Compound & Space group & Case & Method & Remark & Highest Γ-point phonon frequency [cm^-1] & experiment \\
\hline
Al$_{2}$Ni$_{3}$ZnHf$_{2}$ & P$\bar{4}$m2 & - & PBEsol & without LO-TO splitting & 297 & - \\
PbCsCO$_{3}$F & P$\bar{6}$m2 & +1.5% biaxial strain in the (0001) plane & PBEsol0 & without LO-TO splitting & 1484 & unstrained PbCsCO3F (P-6m2): highest zone-centre phonon = 1407 cm⁻¹ (vibrational spectroscopy) \\
Al$_{2}$CaO$_{4}$ & Fd$\bar{3}$m & - & r2SCAN+D3(BJ) & without LO-TO splitting & 787 & - \\
NbTa$_{3}$As$_{4}$ & C2 & - & PBEsol & without LO-TO splitting & 297 & - \\
Zr$_{2}$Si$_{3}$C$_{5}$ & Imm2 & - & r²SCAN & without LO-TO splitting & 887 & - \\
ZnO & P3m1 & - & CHGNet 0.3.0+D3(BJ) (machine-learned potential) & without LO-TO splitting & 498 & ZnO (P63mc): highest zone-centre phonon = 552 cm⁻¹ (the silent B1 mode, at 10 K, by inelastic neutron scattering, on a single crystal) \\
Zn$_{4}$Cd$_{3}$Se$_{7}$ & R3m & +1% biaxial strain in the (0001) plane & r²SCAN & without LO-TO splitting & 237 & - \\
Cr$_{4}$TaTi & F$\bar{4}$3m & - & PBEsol & without LO-TO splitting & 429 & - \\
MgBeGe2P4 & I-4 & -1% biaxial strain in the (110) plane & HSE06 & without LO-TO splitting & 545 & - \\
LuTaO4 & Cmcm & on the lattice of LuVO4 & r²SCAN & without LO-TO splitting & 925 & - \\
ZnPt$_{2}$Rh & I$\bar{4}$m2 & - & PBEsol & without LO-TO splitting & 212 & - \\
ZnCdO2 & P4/mmm & - & r²SCAN & without LO-TO splitting & 492 & - \\
VHfSi$_{2}$O$_{7}$ & C2 & at 3 GPa & PET-OMat-S (machine-learned potential) & without LO-TO splitting & 1166 & - \\
CdLiRbO$_{2}$ & P3m1 & - & PBEsol & without LO-TO splitting & 496 & - \\
GeSe & R$\bar{3}$m & - & rVV10 & without LO-TO splitting & 240 & GeSe (gamma, hexagonal layered, P63mc): highest zone-centre phonon = 269 cm⁻¹ (Raman spectroscopy) \\
WMoKCs$_{3}$O$_{8}$ & P3m1 & - & PET-OMat-S (machine-learned potential) & without LO-TO splitting & 881 & - \\
CrB-type VB & - & - & AM05 & without LO-TO splitting & 813 & - \\
Ti$_{4}$C$_{5}$ & I4/m & on the lattice of Ti4O5 & MACE-MPA-0 (machine-learned potential) & without LO-TO splitting & 645 & - \\
LaYCo & Immm & at 6 GPa & PBEsol & without LO-TO splitting & 208 & - \\
PbSnTe$_{2}$ & R$\bar{3}$m & - & PBEsol & without LO-TO splitting & 110 & Pb0.5Sn0.5Te (alloy, cubic rocksalt, Fm-3m): highest zone-centre phonon = 29.04 cm⁻¹ (5 K, inelastic neutron scattering) \\
TiIrAs & P-62m & - & PET-OMat-S (machine-learned potential) & without LO-TO splitting & 276 & - \\
ZnCdHg$_{2}$O$_{4}$ & I$\bar{4}$2m & - & PBEsol & without LO-TO splitting & 485 & - \\
In$_{2}$AuTi & P4/mmm & - & BLYP & without LO-TO splitting & 182 & - \\
Fe$_{2}$Ca$_{2}$OS$_{2}$F$_{2}$ & I4/mmm & - & PBEsol & without LO-TO splitting & 589 & - \\
Heusler Ru$_{2}$MnSb & - & - & PBEsol & without LO-TO splitting & 227 & - \\
K2CdZrO4 & I-4 & - & PBEsol & without LO-TO splitting & 710 & - \\
Pt$_{2}$OsV & P4/mmm & - & PBEsol & without LO-TO splitting & 206 & - \\
epsilon-InAu$_{3}$ & - & -1% uniaxial strain along [001] & PET-MAD-S 1.6 (machine-learned potential) & without LO-TO splitting & 139 & - \\
LaY3Fe4C4 & I4mm & - & PBEsol & without LO-TO splitting & 575 & - \\
Zn$_{2}$OsY$_{3}$ & P4/mmm & - & PET-OMat-S (machine-learned potential) & without LO-TO splitting & 199 & - \\
CsK2RbAu2P2 & Pm & -1% biaxial strain in the (001) plane & HSE06 & without LO-TO splitting & 307 & - \\
PdTaGeSi & Pmn2$_{1}$ & - & PBEsol & without LO-TO splitting & 392 & - \\